crystal; space group; system; functional; remark; result; measured
VNaI3; P63/mmc; -; MACE-MPA-0 (machine-learned potential); not the ground state; softest optical mode frequency at q = 0 (negative if unstable) -68.84 cm-1; -
InBa2O3F; P4/nmm; +1% isotropic strain within the (001) plane; r²SCAN; -; "lattice parameter a 4.220 Å; unit-cell parameter c 13.79 Å; ρ 6.173 g cm⁻³; average nearest-neighbor distance 2.334 Å; distance from fluorine to the closest atom in its first coordination shell 2.618 Å; d_max from F to its first coordination shell 3.109 Å"; -
TiInSeS; R3m; -; HSE; doubtful: it includes the strain energy of another functional's geometry; E_f -1.01 eV/atom; -
MoRh2Zn; I4/mmm; -; r²SCAN; -; E_f -0.25 eV/atom; -
Al2Cu2Ag; Cm; -; r²SCAN+rVV10+SOC; -; electronic density of states near the Fermi level (within about 0.2 eV) 0.166 states/eV per atom; -
β-TaNO; -; -; r²SCAN; -; theoretical minimum direct band gap 2.581 eV; smallest direct gap = 2.67 eV (powder, optical)
WTiS2Se2; Cm; -; r²SCAN+rVV10; -; electronic density of states near the Fermi level (within about 0.2 eV) 0.455 states/eV per atom; -
GaAuLaCa; F-43m; -; GGA-PBEsol; -; softest optical mode frequency at q = 0 (negative if unstable) 61.66 cm-1; -
CoInK2O4; Cm; -; HSE; -; total magnetic moment per atom 0.00 μ_B/atom; -
Nb2VN3; Cm; -; HSE; -; theoretical energy band gap 0.00 eV; -
Pb3GeO8; R-3; -; MS2; -; E_f -1.14 eV/atom; -
CsK2RbAu2P2; Pm; -2% biaxial strain in the (001) plane; GGA-PBEsol; -; theoretical minimum direct band gap 0.848 eV; -